Calculated properties

1. Ag2 Ni1 Np1 O6 (R-3): r²SCAN+U volume 12.2 Å³/atom
2. C8H10N4NiO6S2 (P-1): r²SCAN+rVV10 volume 9.6 Å³/atom; vs measured: volume 9.99 Å³/atom (300 K, diffraction)
3. HgCrF5 (C2/c): r²SCAN+U volume 14.0 Å³/atom
4. Au1 S3 Se4 Y8 (R-3m): r²SCAN volume 23.3 Å³/atom
5. Ag4 Ga3 Mg4 (C2/m): r²SCAN volume 17.9 Å³/atom
6. As2 Ga1 O7 Rb1 (P-1): r²SCAN volume 14.4 Å³/atom
7. NdGa2Al2 (I4/mmm): r²SCAN volume 19.6 Å³/atom
8. Ag1 H1 I1 (C2/m): r²SCAN+rVV10 volume 26.1 Å³/atom
9. Ba1 F6 Ir1 (R-3): r²SCAN volume 16.4 Å³/atom; vs measured: volume 14.38 Å³/atom (293 K, diffraction)
10. ordered SnTa0.5Nb0.5Te2 (P-6m2): r²SCAN+rVV10 volume 28.0 Å³/atom
11. Al1 B1 C1 (P-6m2): r²SCAN volume 9.6 Å³/atom
12. Mn1 Pt3 Rh12 (P4/mmm): r²SCAN volume 14.0 Å³/atom
13. Co6 P5 Sc3 (Pmmn): r²SCAN volume 12.8 Å³/atom
14. Fe1 O4 Ta1 (Cmm2): r²SCAN+U volume 11.1 Å³/atom
15. BaCaHgBi2 (Cmc21): r²SCAN+rVV10 volume 34.1 Å³/atom
16. Cr1 O6 U1 Y1 (P-31c): r²SCAN+U volume 13.2 Å³/atom